zincblende copper(I) bromide; r2SCANh; electronic permittivity: 4.45; vs experimental value: electronic permittivity = 4.08 (square of refractive index)
diamond cubic silicon in Fd-3m; DFT-PBE; electronic permittivity: 13.0; vs experimental value: electronic permittivity = 11.7 (from n squared)
corundum-type Ta2Mg4O9; revPBE; electronic permittivity: 3.78
CuCaP2O7 in P2_1/c; DFT-PBE; electronic permittivity: 3.55
langasite-type STGS; r2SCAN+D3; electronic permittivity: 3.23
Li2SO4·H2O in P2_1; r2SCAN+D3; electronic permittivity: 2.23
ZnMoO4 in P-1; HSE06+D3 (remark: D3 may have made this false); electronic permittivity: 3.32
double perovskite NbAlCa2O6; BLYP; electronic permittivity: 4.51
sanbornite (barium disilicate), at the r2SCAN+D4 geometry; DFT-r2SCAN; electronic permittivity: 2.64
trirutile-type nickel tantalate; PBE+D3; electronic permittivity: 6.64
sodium bromate (NaBrO3) in P2_13; HSEsol; electronic permittivity: 2.58
CdCl2-type nickel(II) chloride, at the r2SCAN+U+rVV10 geometry; DFT-HSE06 (remark: on the structure from r²SCAN+U+rVV10); electronic permittivity: 3.58
Bi4O9B2 in P2_1/c; DFT-r2SCAN; electronic permittivity: 5.00
ZnTm2BaO5 in Pnma; revPBE; electronic permittivity: 4.46
B3 aluminum phosphide; DFT (LDA); electronic permittivity: 8.33; vs experimental value: electronic permittivity = 7.6 (zincblende, 300 K)
monoclinic neodymium dititanate in P2_1; r2SCANh; electronic permittivity: 4.79
Mo10Ag6O33 in P-1; r2SCAN0; electronic permittivity: 4.07
K2Mo2O7 in P-1; r2SCAN+D3; electronic permittivity: 3.22
scandium fluoride (ScF3) in Pm-3m; revPBE; electronic permittivity: 2.21
zincblende gallium antimonide; r2SCAN+D3; electronic permittivity: 15.1; vs experimental value: electronic permittivity = 14.44
corundum-type chromium(III) oxide; BLYP; electronic permittivity: 9.43; vs experimental value: electronic permittivity = 6.5 (square of refractive index)
scheelite calcium tungstate, structure relaxed at the r²SCAN level; DFT-PBEsol (remark: on the structure from r²SCAN); electronic permittivity: 3.86; vs experimental value: electronic permittivity = 3.5 (single crystal, along c)
barium zinc fluoride (BaZnF4) in Cmc2_1; PBE0; electronic permittivity: 2.29
orthoferrite YbFeO3 in Pnma; HSE06+D3; electronic permittivity: 5.05